AFQMC on the volume (with the RPA's size correction and r2SCAN's curve) run on rock salt scandium nitride [Fm-3m] finished: bulk modulus by AFQMC = 227 GPa, volume by AFQMC = 11.32 Å³ per atom; vs experiment: bulk modulus = 221 GPa (powder, synchrotron XRD in a diamond anvil cell to 53.9 GPa), volume = 10.94 Å³/atom (diffraction)
AFQMC on the volume (with the RPA's size correction) run on monoclinic Ca5ZnO6 [C2/m] finished: bulk modulus by AFQMC = 128 GPa, volume by AFQMC = 13.14 Å³ per atom, correction by AFQMC to the volume = 0.5 %
AFQMC on the volume (with the RPA's size correction) run on Cu2ZnSiSeS3 [Cm] finished: bulk modulus by AFQMC = 80 GPa, volume by AFQMC = 18.71 Å³ per atom, correction by AFQMC to the volume = 0.4 %
AFQMC on the volume (with the RPA's size correction) run on trigonal ordered Ba1.5Ca0.5SiO4 [P-3m1] finished: bulk modulus by AFQMC = 92 GPa, volume by AFQMC = 15.17 Å³ per atom, correction by AFQMC to the volume = -0.6 %
AFQMC on the volume (with the RPA's size correction) run on tetragonal ordered BeTe0.75Se0.25 [P-4m2] finished: bulk modulus by AFQMC = 67 GPa, volume by AFQMC = 20.92 Å³ per atom, correction by AFQMC to the volume = -1.4 %
AFQMC on the volume (with the RPA's size correction) run on hexagonal ordered Mg0.75Zn0.25O [P-6m2] finished: bulk modulus by AFQMC = 131 GPa, volume by AFQMC = 11.18 Å³ per atom, correction by AFQMC to the volume = 1.0 %
AFQMC on the volume (with the RPA's size correction) run on double perovskite Ca2ScSbO6 finished: bulk modulus by AFQMC = 167 GPa, volume by AFQMC = 12.13 Å³ per atom, correction by AFQMC to the volume = -0.3 %
AFQMC on the volume (with the RPA's size correction) run on monoclinic MgInF5 [C2/c] finished: bulk modulus by AFQMC = 96 GPa, volume by AFQMC = 13.01 Å³ per atom, correction by AFQMC to the volume = -0.5 %
AFQMC on the volume (with the RPA's size correction and r2SCAN's curve) run on trigonal ZrSn2O6 [P-31m] finished: bulk modulus by AFQMC = 206 GPa, volume by AFQMC = 12.08 Å³ per atom
AFQMC on the volume (with the RPA's size correction) run on monoclinic SrCd2O3 [C2/m] finished: bulk modulus by AFQMC = 125 GPa, volume by AFQMC = 14.13 Å³ per atom, correction by AFQMC to the volume = -0.8 %
AFQMC on the volume (with the RPA's size correction) run on Sr2Ge3O8 [C2/m] finished: bulk modulus by AFQMC = 133 GPa, volume by AFQMC = 12.60 Å³ per atom, correction by AFQMC to the volume = -0.3 %